K4HgAs2 in R-3m by HSE06@PBE -> calculated bandgap energy 1.35 eV
ZrHfN in #6 by LAK -> calculated bandgap energy 0.00 eV
AuCoC2Se2 in #7, ε_biax = -1% in the (001) plane by DFT-PBE -> calculated bandgap energy 0.00 eV
YScInN3 in Cm, +4.5% shear strain between [001] and [010] by PBEsol0 -> calculated bandgap energy 2.60 eV
Co3RuGe2Si2 in #8, ε_biax = -2% in the (001) plane by optB86b-vdW -> calculated bandgap energy 0.00 eV
InScSi2O7 in #15 by DFT-PBEsol -> calculated bandgap energy 3.58 eV
Ir3ZrB2 in #191, using the ZrCo3B2 cell parameters by optB88-vdW -> calculated bandgap energy 0.00 eV
SnTiCaSrO6 in #99 by revTPSS -> calculated bandgap energy 1.89 eV
Pb2SSe in P2/m by DFT-r2SCAN -> calculated bandgap energy 0.51 eV [measured: PbS0.5Se0.5 (alloy, Fm-3m): band gap 0.33 eV (300 K)]
W3SnSe6Te2, 2D sheet by DFT-PBEsol (remark: doubtful: the gap is so narrow that the bands may be crossed or inverted) -> calculated bandgap energy 0.08 eV
ScYN2 in #123, uniaxially strained by +1.6% along [110], zero transverse strain by optB86b-vdW (remark: doubtful: the gap is so narrow that the bands may be crossed or inverted) -> calculated bandgap energy 0.03 eV
orthorhombic GeS in Pnma by DFT (LDA) -> calculated bandgap energy 0.67 eV [measured: band gap 1.59 eV (single crystal, room-temperature absorption)]
Sn2Ni2Cu3Ag in #38, ε_biax = -3% in the (010) plane by optB86b-vdW -> calculated bandgap energy 0.00 eV
Bi2Se3 (bismuth selenide), 2D sheet by HSE06@PBE -> calculated bandgap energy 1.37 eV
BiSbSe2Br2 in P21/m by GW (G0W0 from PBE) -> calculated bandgap energy 1.90 eV
lonsdaleite (carbon) by PBE0@PBE -> calculated bandgap energy 4.99 eV [measured: C (diamond, Fd-3m): band gap 5.3 eV (300 K)]
Al6Se5S, 2D sheet by SCAN -> calculated bandgap energy 2.28 eV
Nb2Se3 in P21/m, +2.4% uniaxial strain along [100] by GFN1-xTB (tight binding) -> calculated bandgap energy 0.00 eV [measured: unstrained Nb2Se3 (P21/m): band gap 0 eV (a metal, no gap)]
ZnCuSc2Si4 in #115 by DFT-PBE -> calculated bandgap energy 0.00 eV
orthorhombic potassium niobate, ε_biax = -2.25% in the (100) plane by DFT-PBEsol -> calculated bandgap energy 1.65 eV
Sn2GeTe3 in P-3m1, -2% biaxial strain in the (0001) plane by DFT-PBE -> calculated bandgap energy 0.00 eV
alpha-Ga4GeO8 in #12, ε_biax = +2% in the (010) plane by PBE0@PBE -> calculated bandgap energy 4.57 eV
MgO in Fm-3m by AM05 -> calculated bandgap energy 4.37 eV [measured: band gap 7.8 eV (rock-salt, approximate)]
GeSe2 in P42/nmc by DFT-HSE06 -> calculated bandgap energy 0.97 eV [measured: GeSe2 (amorphous): optical gap 2.25 eV]